Simulation summary

With HSE06+D3, we obtain for CTe2 (Pbcn) (-2.4% biaxial strain in the (001) plane) a cell length a of 6.459 Å, a unit-cell edge length b of 8.379 Å, a c-axis lattice parameter of 8.308 Å, a density of 3.947 g/cm3, a mean nearest-neighbour distance of 1.896 Å and a minimum distance from Te to its nearest neighbors of 1.896 Å. Calculations on trigonal GeIn4STe6 (P-3m1) (-3% (0001) biaxial strain) with r²SCAN+rVV10 yield a cell length a of 4.061 Å, a c-axis lattice parameter of 23.96 Å, a density of 6.452 g/cm3, a mean nearest-neighbour distance of 2.855 Å, a minimum distance from Ge to its nearest neighbors of 2.913 Å and a maximum first-shell bond length around germanium of 2.913 Å. Calculations on trigonal Cs2NaVI6 (P-3m1) with r2SCAN yield a cell length a of 8.227 Å, a c-axis lattice parameter of 7.369 Å, a density of 4.234 g/cm3 and a mean nearest-neighbour distance of 3.085 Å. With r2SCAN, we obtain for tetragonal SrMg2InGe (I4mm) a cell length a of 4.574 Å, a c-axis lattice parameter of 12.15 Å, a density of 4.229 g/cm3, a mean nearest-neighbour distance of 2.888 Å, a minimum distance from Mg to its nearest neighbors of 2.775 Å and a maximum first-shell bond length around magnesium of 3.234 Å. With r²SCAN+D3(BJ), we obtain for trigonal VPt2S2Se4 (P3m1) (NSP calculation) a cell length a of 3.550 Å, a c-axis lattice parameter of 16.75 Å, a density of 7.460 g/cm3 and a mean nearest-neighbour distance of 2.463 Å. With r2SCAN, we obtain for trigonal Pt2ZnIn2 (P-3m1) (external pressure of 8 GPa) a cell length a of 4.300 Å, a c-axis lattice parameter of 5.504 Å, a density of 12.91 g/cm3, a mean nearest-neighbour distance of 2.658 Å and a ⟨d_NN⟩ (In site, 5-fold coordination) of 2.730 Å. With r2SCAN, we obtain for WPt2Ni2 (C2/m) a cell length a of 8.332 Å, a unit-cell edge length b of 3.732 Å, a c-axis lattice parameter of 5.997 Å, a density of 17.08 g/cm3, a mean nearest-neighbour distance of 2.595 Å and a conventional unit cell angle β of 133.9 deg. With r2SCAN, we obtain for beta-Cr2N (P-31m) a cell length a of 4.763 Å, a c-axis lattice parameter of 4.383 Å, a density of 6.827 g/cm3, a mean nearest-neighbour distance of 1.914 Å, a minimum distance from Cr to its nearest neighbors of 1.908 Å and a maximum first-shell bond length around chromium of 1.936 Å. As measured, it has a = 4.818, c = 4.49 Å (hexagonal) and a density of 6.51 g/cm³ (X-ray density). Calculations on rhombohedral Ba6Re2N6O (R-3) with PBEsol yield a cell length a of 8.050 Å, a c-axis lattice parameter of 17.09 Å, a density of 6.732 g/cm3 and a mean nearest-neighbour distance of 2.220 Å. With r2SCAN, we obtain for orthorhombic Li2HgSnS2Te2 (Fmm2) a cell length a of 8.377 Å, a unit-cell edge length b of 8.821 Å, a c-axis lattice parameter of 11.93 Å, a density of 4.918 g/cm3 and a mean nearest-neighbour distance of 2.544 Å. With HSE06, we obtain for AgZnAlSe3 (Cm) (Cm order with 71% unlike pairs) a cell length a of 13.60 Å, a unit-cell edge length b of 4.011 Å, a c-axis lattice parameter of 5.938 Å, a density of 4.981 g/cm3 and a mean nearest-neighbour distance of 2.436 Å. Calculations on orthorhombic Sn5C4O (Immm) (+1.5% (001) biaxial strain) with r2SCAN yield a cell length a of 3.473 Å, a unit-cell edge length b of 4.777 Å, a c-axis lattice parameter of 17.08 Å, a density of 7.706 g/cm3, a mean nearest-neighbour distance of 2.360 Å and a minimum distance from C to its nearest neighbors of 2.339 Å. Calculations on orthorhombic AgCNS (Pnnm) (+1% uniaxial strain along [001]) with r2SCAN yield a cell length a of 6.920 Å, a unit-cell edge length b of 11.22 Å, a c-axis lattice parameter of 4.148 Å, a density of 3.422 g/cm3, a mean nearest-neighbour distance of 1.542 Å and a minimum distance from C to its nearest neighbors of 1.172 Å. As measured, AgCNS (Pnnm) has a = 7.043, b = 11.219, c = 4.083 Å (diffraction, on the paper's own axes). As measured, unstrained AgCNS (C2/c) has a density of 4 g/cm³. With HSE06+D3, we obtain for triclinic AlIn2Se3 (P1) (uniaxial strain ε = +3.6% along [010]) a cell length a of 6.816 Å, a unit-cell edge length b of 7.038 Å, a c-axis lattice parameter of 8.757 Å, a density of 4.724 g/cm3, a mean nearest-neighbour distance of 2.500 Å and a minimum distance from Al to its nearest neighbors of 2.416 Å. Calculations on trigonal Cd2Be4Se3Te3 (P3m1) (+0.8% (0001) biaxial strain) with HSE06 yield a cell length a of 4.048 Å, a c-axis lattice parameter of 20.08 Å, a density of 5.131 g/cm3, a mean nearest-neighbour distance of 2.391 Å, a minimum distance from Cd to its nearest neighbors of 2.598 Å and a maximum first-shell bond length around cadmium of 2.776 Å. Calculations on rhombohedral MoRu3Ge4 (R3) with PBEsol yield a cell length a of 6.874 Å, a c-axis lattice parameter of 8.405 Å, a density of 9.990 g/cm3 and a mean nearest-neighbour distance of 2.451 Å.